Compound & Symmetry & Case & Method & Remark & Result & observed \\
\hline
K2Cu2GeS4 & P2/c & substitutional Al impurity at the Ge site, 1 out of 4 & r²SCAN & - & net spin moment of the cell 0.999 μB; largest spin moment on one atom 0.103 μB & - \\
Pd9CuZn2 & P4/mmm & - & GGA-PBEsol & - & density of states within about 0.4 eV of the Fermi level 0.848 states/eV per atom & - \\
rhombohedral GeTe & - & substitutional Re impurity at the Ge site, 1 out of 27 & PET-OMat-S (machine-learned potential) & - & substitution energy 2.9 eV & - \\
CsLi2BiBr6 & R-3 & - & HSE & - & formation energy -1.4 eV/atom & - \\
InSn & P-6m2 & Pb substituting for In, 1 in 18 & OFR2 & doubtful & density of states within about 0.4 eV of the Fermi level 0.498 states/eV per atom & - \\
RbMnBr3 & P63/mmc & - & HSE & not the ground state & volume 33 Å³/atom & volume = 31.55 Å³/atom (diffraction) \\
TiPdSi & Pnma & substitutional Pt impurity at the Pd site, 1 out of 8 & SevenNet-l3i5 (machine-learned potential) & - & substitution energy -0.5 eV & - \\
DyAl2Si2 & P-3m1 & (10-11) surface, 12.6 Å thick film & GGA-PBEsol & not the ground state & net magnetic moment 0.9 μB/atom & - \\
ScAgTe2 & P-421m & (100) surface, 13.4 Å thick film & r2SCAN+SOC & doubtful: it includes the strain energy of another functional's geometry & surface energy 0.4 J/m2 & - \\
TiSiSb & P4/nmm & - & GGA-PBEsol & - & calculated band gap 0.0 eV & - \\
MgPb2S3 & P-3m1 & - & HSE & - & calculated band gap 0.9 eV & - \\
PdSn4 & C2/m & substitutional Au impurity at the Pd site, 1 out of 6 & r²SCAN & doubtful: it includes the strain energy of another functional's geometry & substitution energy 0.8 eV & - \\
NbMo2ReS8 & Pmm2 & substitutional I impurity at the S site (next to 1 Mo and 2 Nb), 1 out of 16 & v2-sregTM & - & density of states within about 0.4 eV of the Fermi level 0.320 states/eV per atom & - \\
PtAuAl4 & P4/mmm & substitutional Cd impurity at the Al site, 1 out of 16 & PET-MAD-S 1.6 (machine-learned potential) & - & substitution energy 1.2 eV & - \\
Mo3Cr4 & I4/mmm & (110) surface, 6.3 Å thick film & r²SCAN & - & work function 4.7 eV & - \\
Ba6Ni5O15 & R32 & neutral Ba vacancy (8-fold site), 26-atom cell & r²SCAN & - & mean outward shift of the defect site's first shell of neighbours 0.026 Å; largest shift of a host atom 0.275 Å & - \\